crystal & space group & system & experimental value & theory & remark & result \\
\hline
MgInAlO4 & R3m & (11-20) surface, 8.2 Å film & - & PBEsol & - & electron affinity 3.9 eV \\
YSc5N6 & C2/m & neutral Li interstitial, 24-atom cell, from the pure elements & - & LDA & doubtful: it includes the strain energy of another functional's geometry & formation energy 1.8 eV \\
rhombohedral GeSb2SeTe3 & R3m & two-dimensional (2D) nanosheet, 1L nanosheet & - & rev-vdW-DF2 & - & mean distance to the nearest neighbour 2.924 Å; height between the outermost atoms 10.88 Å; lattice constant a 4.179 Å \\
tetragonal intermetallic CoNiAl2 & P4/mmm & - & - & PBE & - & density of states within about 0.2 eV of the Fermi level 0.570 states/eV per atom; mean Fermi velocity 3.784 10⁵ m/s \\
orthorhombic GaLiS2 & - & - & density = 2.94 g/cm³ (calculated X-ray density), a = 6.519, b = 7.872, c = 6.238 Å (diffraction, on the paper's own axes) & PBEsol & - & density 2.956 g/cm³; mean distance to the nearest neighbour 2.304 Å; lattice constant a 6.501 Å; lattice constant b 7.839 Å; lattice constant c 6.207 Å; mean distance from S to its 4 nearest neighbours 2.345 Å \\
monoclinic ordered TaMoAs0.5P1.5 & Cm & neutral arsenic-on-phosphorus antisite defect (site 3 of 3), 24-atom cell, chemical potentials of the pure elements & - & r²SCAN & - & formation energy 0.8 eV \\
rhombohedral ordered CdSe0.2Te0.8(0 1 0) slab & R3m & 4.6 Å thick film & - & PBE & - & surface energy 0.2 J/m² \\
orthorhombic intermetallic Ti2Nb2CoRu3 & Fmmm & - & - & PBEsol & - & volume 15 Å³ per atom \\
rhombohedral WMoVTaO11 & R3m & - & - & LDA & doubtful: it includes the strain energy of another functional's geometry & energy of mixing from TaVMo2O11 and TaVW2O11 in the R3m structure 0.419 meV/atom \\
monoclinic ordered BaZn0.25Cd0.75OSe & Pm & - & - & r²SCAN & - & volume 24 Å³ per atom \\
hexagonal intermetallic Hf3Ti2Ga3 & P6_3/mcm & neutral titanium vacancy defect, 32-atom cell, chemical potentials of the pure elements & - & AM05 & doubtful: it includes the strain energy of another functional's geometry & formation energy 3.0 eV \\
tetragonal HfO2(1 0 0) slab & - & 7.1 Å thick film & - & HSE06@PBE & - & ionization energy 7.0 eV \\
cubic platinum tin sulfide (PtSnS) & P2_13 & (0 0 1) facet, 6.1 Å thick film & - & PBE & - & surface energy 0.4 J/m² \\
WC-type MoC & - & - & - & LDA & - & density of states within about 0.4 eV of the Fermi level 0.226 states/eV per atom \\
rhombohedral GaBN2 & R3m & - & - & GW (G0W0 from PBE) & - & theoretical band gap 4.1 eV \\
orthorhombic gallium aluminum nitride (Ga2AlN3) & Cmc2_1 & neutral nitrogen vacancy defect (site 3 of 3), 24 atoms/cell & - & PBEsol & - & mean outward shift of the defect site's first shell of neighbours -0.054 Å; largest shift of a host atom 0.098 Å \\
BP & - & two-dimensional (2D) nanosheet & - & r²SCAN & - & electron affinity 4.2 eV \\
α-WB(1 1 0) slab & - & 4.4 Å thick film & - & vdW-DF & - & density of states within about 0.4 eV of the Fermi level 0.438 states/eV per atom \\
SnSi5 & P3m1 & - & - & PBE & without LO-TO splitting & highest zone-center phonon 478 cm⁻¹ \\
orthorhombic ordered Si0.5Ge0.5(0 1 0) slab & Amm2 & d_slab = 13.9 Å, hydrogen termination & - & r²SCAN & - & electron affinity 3.5 eV \\
hexagonal titanium niobium boride (TiNbB4) & P6/mmm & neutral titanium vacancy defect, 24-atom cell, chemical potentials of the pure elements & - & PBEsol & - & formation energy 4.4 eV \\
orthorhombic hafnium zirconium carbide (HfZrC) & Pmn2_1 & tungsten substituting for hafnium, substituted fraction x = 1/8 & - & r²SCAN & - & density of states within about 0.4 eV of the Fermi level 0.523 states/eV per atom \\
orthorhombic Mo3TiS4Se4 & Pmm2 & neutral selenium vacancy defect (next to 1 Mo and 2 Ti), 24 atoms/cell & - & r²SCAN+rVV10 & - & mean outward shift of the defect site's first shell of neighbours 0.197 Å; largest shift of a host atom 0.380 Å \\
tetragonal intermetallic Ca2CuAl7 & P4mm & neutral calcium vacancy defect (next to 16 Al), 40 atoms/cell & - & PBE+D4 & - & density of states within about 0.4 eV of the Fermi level 0.306 states/eV per atom \\